{"compound": "In₆Ga₂N", "space_group": "Fm3̄m, #225", "method": "PBEsol", "volume per atom [Å3/atom]": 22.1}
{"compound": "Nb₃Co₄Ge₂Si₂", "space_group": "Immm, #71", "method": "HSE06", "volume per atom [Å3/atom]": 13.1}
{"compound": "Ba₄CuAgAu₂O₈", "space_group": "I4/mmm, #139", "method": "OFR2", "remark": "doubtful: the average over energy may be far from the value at the Fermi level itself, and can even change the other way", "electronic DOS in a window of about ±0.4 eV centered on the Fermi energy [states/eV per atom]": 0.685}
{"compound": "GaAl₆Sb₄As₃", "space_group": "R3m, #160", "system": "(0001) biaxial strain, ε = +1.5%", "method": "HSE06", "cell length a [Å]": 4.275, "c-axis lattice parameter [Å]": 71.75, "density [g/cc]": 4.138, "mean distance to the closest neighbouring atom [Å]": 2.555, "shortest As–neighbor distance in the first coordination shell [Å]": 2.466, "distance from As to its farthest first-shell neighbor [Å]": 2.571}
{"compound": "InAl5P2As4", "space_group": "P3m1", "system": "at 1.5 GPa", "method": "LDA", "theoretical smallest direct gap [eV]": 1.209}
{"compound": "PbGeP₂", "space_group": "I4̄2d, #122", "method": "r2SCAN", "remark": "doubtful: two programs disagree under PBEsol", "real refractive index (589 nm)": 4.606}
{"compound": "La₈Sb₂Te₄SeS", "space_group": "C2/m, #12", "method": "PBEsol", "ΔH_f [eV atom⁻¹]": -1.65}
{"compound": "Ta₃Pt₃Cu₄", "space_group": "P3m1, #156", "method": "r2SCAN-L", "theoretical band-gap energy [eV]": 0.00}
{"compound": "Sr3Mg4Y", "space_group": "P4/mmm", "method": "r2SCAN", "lowest optical phonon frequency at Γ (imaginary shown as negative) [cm^-1]": 54.63}
{"compound": "GeSi4C2", "space_group": "R3m", "system": "+1.5% biaxial strain in the (0001) plane", "method": "HSE06", "remark": "doubtful", "strain energy per atom [meV per atom]": 3.971}
{"compound": "rhombohedral Bi₂Te₃", "system": "+2.4% axial strain along [0001] at fixed cross-section", "experiment": "unstrained Bi2Te3 (R-3m): hole mass = 0.2 m_e (300 K)", "method": "HLE17", "hole eff. mass (directional harmonic avg.) [mₑ]": 0.332}
{"compound": "Zr₆RuSe", "space_group": "P1̄, #2", "method": "MACE-MPA-0 (machine-learned potential)", "volume per atom [Å3/atom]": 21.6}
{"compound": "Cd5Mg2S6Se", "space_group": "R3m", "method": "PET-OMat-S+D3(BJ) (machine-learned potential)", "ΔH_f [eV atom⁻¹]": -0.88}
{"compound": "C9H7P3", "space_group": "P-1", "method": "HSE06+D3(BJ)", "theoretical smallest direct gap [eV]": 1.693}
{"compound": "NaAs3O4Br2", "space_group": "Amm2", "method": "HSE06", "volume per atom [Å3/atom]": 15.9}
{"compound": "MgInMnCl₆", "space_group": "P312, #149", "method": "PBEsol+DMFT", "theoretical band-gap energy [eV]": 0.00}
{"compound": "ScInAl₂O₆", "space_group": "P3̄m1, #164", "method": "HSE06", "theoretical band-gap energy [eV]": 4.63}
{"compound": "Ti₂Ir", "space_group": "Fd3̄m, #227", "system": "(111) biaxial strain, ε = -1.2%", "method": "r2SCAN", "electronic DOS in a window of about ±0.4 eV centered on the Fermi energy [states/eV per atom]": 1.096, "strain energy per atom [meV per atom]": 3.708, "average of the two in-plane principal stresses (tension taken as positive) [GPa]": -2.845}
{"compound": "CdPo", "space_group": "F4̄3m, #216", "method": "RPA@r2SCAN", "ΔH_f [eV atom⁻¹]": -0.35}
{"compound": "MgSiSe3", "space_group": "C2/c", "method": "r2SCAN", "ΔH_f [eV atom⁻¹]": -0.81}
{"compound": "Ir₂TiGa", "space_group": "Fm3̄m, #225", "method": "PBEsol", "density [g/cc]": 14.61, "mean distance to the closest neighbouring atom [Å]": 2.646, "cell length a [Å]": 6.111, "⟨d_NN⟩ (Ti site, 8-fold coordination) [Å]": 2.646}
{"compound": "Cd₂FeHgTe₄", "space_group": "Pmm2, #25", "system": "+2.25% axial strain along [010] at fixed cross-section", "method": "BEEF-vdW", "total magnetic moment per atom [μ_B/atom]": 0.00}
{"compound": "MgTaO₂", "space_group": "C2/m, #12", "method": "r2SCAN", "ΔH_f [eV atom⁻¹]": -2.30}
{"compound": "Heusler MnCo₂Si", "experiment": "formation enthalpy = -169 kJ/mol (at 298 K, by direct synthesis calorimetry)", "method": "PBEsol", "ΔH_f [eV atom⁻¹]": -0.49}
{"compound": "PbHg₂MgTe₄", "space_group": "R3m, #160", "method": "PBEsol", "remark": "doubtful: the gap is so narrow that the bands may be inverted", "electron band mass [mₑ]": 0.07}
{"compound": "NaBi2TaO6", "space_group": "R3", "system": "R3 order with 50% unlike pairs", "method": "HSE06", "theoretical band-gap energy [eV]": 3.87}
{"compound": "GaAl₃P₃As", "space_group": "R3m, #160", "method": "GFN1-xTB (tight binding)", "Hill-averaged shear modulus G_H [GPa]": 35.02, "modulus of elasticity (Hill average) [GPa]": 89.60, "single-crystal elastic constant C11 [GPa]": 121.5, "single-crystal elastic constant C12 [GPa]": 46.48, "single-crystal elastic constant C13 [GPa]": 36.57, "single-crystal elastic constant C33 [GPa]": 127.1}
{"compound": "Co₂Ni₃Al₃", "space_group": "Amm2, #38", "system": "under 10 GPa pressure", "method": "PBEsol", "electronic DOS in a window of about ±0.2 eV centered on the Fermi energy [states/eV per atom]": 0.665, "spin polarisation near the Fermi level [%]": -48.81, "max. atomic spin moment m_s [μB]": 0.659}
{"compound": "Ta₂CrRu", "space_group": "Fm3̄m, #225", "method": "TM", "ΔH_f [eV atom⁻¹]": -0.28}
{"compound": "Y₈Fe", "space_group": "P6̄2m, #189", "method": "PBEsol", "electronic DOS in a window of about ±0.2 eV centered on the Fermi energy [states/eV per atom]": 1.375, "spin polarisation near the Fermi level [%]": -2.44, "max. atomic spin moment m_s [μB]": 1.184}
{"compound": "PuOF", "space_group": "P4/nmm", "method": "r2SCAN", "total magnetic moment per atom [μ_B/atom]": 1.67}
{"compound": "Hf₄ZrS₅Se₅", "space_group": "P3m1, #156", "method": "HSE06+D3", "theoretical smallest direct gap [eV]": 1.680}